First-principles data

SnZnO2 (space group P4mm) / PBE+D3(BJ) (remark: doubtful) / hole effective mass (harmonic mean over directions): 1.185 m_e
hexagonal BN, -3% strain along the [11-20] axis, no transverse cell relaxation / rev-vdW-DF2 / effective mass of electrons: 0.53 m_e
face-centered cubic Zn / SCAN (remark: doubtful) / average Fermi velocity: 13.90 10⁵ m/s
cubic Sn (space group Pm-3m) / vdW-DF-cx / V/N: 28.9 Å^3/atom; vs experiment: Sn (I41/amd): volume = 27.06 Å³/atom (298 K, diffraction)
tetragonal VO₂ (space group P4₂/mnm), lattice fixed to that of NbO₂ / PW91 / density of states within about 0.2 eV of the Fermi energy: 0.640 states/eV per atom / DOS spin polarization near EF: 99.99 % / largest atomic spin magnetic moment: 1.164 μ_B
elpasolite K₂NaAlF₆, -1.5% (111) biaxial strain / PBEsol (remark: without LO-TO splitting) / highest phonon wavenumber at q = 0 (without LO–TO splitting): 586 1/cm; vs experiment: unstrained K2NaAlF6 (Fm-3m): highest zone-centre phonon = 590 cm⁻¹ (infrared band)
zinc-blende GaP (space group F-43m) / PBE / Poisson's ratio (Voigt–Reuss–Hill average): 0.224 / Vickers hardness HV from an empirical formula: 7.417 GPa / aggregate compressional wave velocity VP: 5.930 km/s / transverse elastic wave velocity in the polycrystal: 3.536 km/s / θD from the mean sound velocity: 420.5 K; vs experiment: Poisson's ratio = 0.244 (isotropic average of measured elastic constants), Knoop hardness = 9.45 GPa (zincblende), longitudinal speed of sound = 6.32 km/s (298 K), transverse speed of sound = 3.75 km/s, Debye temperature = 450 K (zincblende)
L12 Pt₃Ga, +4.5% [001] uniaxial strain / MACE-MPA-0 (machine-learned potential) / V/N: 15.5 Å^3/atom; vs experiment: unstrained Pt3Ga (P4/mbm): volume = 14.76 Å³/atom (diffraction)
monoclinic RuNiSi₂ (space group P2₁), -2% (001) biaxial strain / MACE-MPA-0 (machine-learned potential) / V/N: 12.0 Å^3/atom
rhombohedral W₂Co₃Ag (space group R-3m) / PBE / V/N: 13.5 Å^3/atom
Ge5Sn (space group P2/m), +2.4% biaxial strain in the (001) plane / PBEsol / longest Ge–X distance (X = first-shell neighbor): 2.645 Å / (001) out-of-plane strain: -1.105 %
rock-salt LaP (space group Fm-3m), -1.2% (001) biaxial strain / PBEsol / total energy per atom referenced to zero strain: 4.991 meV atom⁻¹ / mean in-plane normal stress in the tension-positive convention: -2.456 GPa
Pb2HfTiO6 (space group P4mm) / r2SCAN+rVV10 / theoretical minimum direct band gap: 3.256 eV
tetragonal PbSnBr₄ (space group P4/nmm) / PBE (remark: doubtful: it includes the strain energy of another functional's geometry) / enthalpy of formation: -0.76 eV atom⁻¹
orthorhombic Ga₃Al₃NP₅ (space group Pmm2) / PBE / enthalpy of formation: -0.42 eV atom⁻¹
monoclinic NaMg₄LaAs₄ (space group P2/m) / PBEsol / V/N: 23.7 Å^3/atom
rhombohedral Pb₈S₆SeTe (space group R-3m), -1.5% [0001] uniaxial strain / PET-OMAD-S (machine-learned potential) / V/N: 26.8 Å^3/atom
orthorhombic InGa₂As₃ (space group Imm2), +1.5% [001] uniaxial strain / PBE / lowest optical phonon frequency at Γ (imaginary shown as negative): 58.68 1/cm
tetragonal TiRuNiSi₂ (space group I-4m2) / PET-OMat-S (machine-learned potential) / Hill shear modulus: 60.00 GPa / E_VRH: 161.5 GPa / elastic constant C11: 220.4 GPa / elastic constant C12: 146.8 GPa / elastic constant C13: 137.1 GPa / elastic constant C33: 305.8 GPa
zinc-blende GeC (space group F-43m), +3% biaxial strain in the (001) plane, other dimensions held / LDA / mean high-frequency relative permittivity: 8.384 / isotropically averaged refractive index n(λ → ∞): 2.896 / linear birefringence (e-ray index minus o-ray index): -0.048
trigonal Hf₂TiNb₃N₆ (space group P3m1), +3% [11-20] uniaxial strain / PET-OMAD-S (machine-learned potential) / total energy per atom referenced to zero strain: 8.777 meV atom⁻¹ / tension-positive uniaxial stress: 8.473 GPa
rhombohedral ScInSe₂Te (space group R3m) / PBE+D3(BJ) / V/N: 26.3 Å^3/atom
hexagonal Cr₄AlSnC₂ (space group P-6m2), -1.2% (0001) biaxial strain / PBE+D2 / density of states within about 0.2 eV of the Fermi energy: 0.886 states/eV per atom / DOS spin polarization near EF: -9.10 % / largest atomic spin magnetic moment: 0.423 μ_B
δ-MoN (space group P6₃mc), -1% [1-100] uniaxial strain / r2SCAN (remark: doubtful: the cells may differ in a second way, such as a distortion that only some of them made, so their differences needn't come from the stated change) / mean nearest-neighbour distance: 2.148 Å / shortest center-to-vertex distance in the Mo coordination polyhedron: 2.128 Å / longest Mo–X distance (X = first-shell neighbor): 2.232 Å
trigonal InGaAlSb₃ (space group P3m1) / PBE (remark: doubtful) / elastic constant C44: 22.23 GPa / Poisson's ratio (Voigt–Reuss–Hill average): 0.271 / Vickers hardness HV from an empirical formula: 3.467 GPa / aggregate compressional wave velocity VP: 3.861 km/s / transverse elastic wave velocity in the polycrystal: 2.164 km/s / θD from the mean sound velocity: 224.6 K
face-centered cubic Ir / PBEsol / density of states within about 0.2 eV of the Fermi energy: 0.889 states/eV per atom / average Fermi velocity: 8.091 10⁵ m/s / Hill shear modulus: 244.0 GPa / E_VRH: 605.2 GPa / elastic constant C11: 645.1 GPa / elastic constant C12: 259.2 GPa; vs experiment: shear modulus = 210 GPa (fcc), Young's modulus = 528 GPa, C11 = 609 GPa, C12 = 242 GPa (single crystal, 300 K)
trigonal WCrS₂Se₂ (space group P3m1), -3% (0001) biaxial strain / PBEsol / theoretical minimum direct band gap: 0.768 eV
In2GaN3 (space group Cm), -1.5% biaxial strain in the (010) plane / PBEsol / theoretical minimum direct band gap: 0.294 eV
trigonal As₃Ga₃N₄Sb₂ (space group P3m1) / rVV10 / V/N: 18.2 Å^3/atom
rhombohedral Cd₂I₃Cl (space group R-3m), +1.6% (0001) biaxial strain / PBE+D3(BJ) / hole effective mass (harmonic mean over directions): 0.673 m_e / total energy per atom referenced to zero strain: 2.390 meV atom⁻¹ / mean in-plane normal stress in the tension-positive convention: 0.798 GPa
monoclinic Ru₂FeNi (space group C2/m), +1.2% (001) biaxial strain / PBEsol / density of states within about 0.2 eV of the Fermi energy: 1.205 states/eV per atom / average Fermi velocity: 3.420 10⁵ m/s / DOS spin polarization near EF: -7.44 % / largest atomic spin magnetic moment: 2.110 μ_B / total energy per atom referenced to zero strain: 4.291 meV atom⁻¹ / mean in-plane normal stress in the tension-positive convention: 4.795 GPa
trigonal Pb₂CdI₆ (space group P3m1) / LDA / V/N: 37.3 Å^3/atom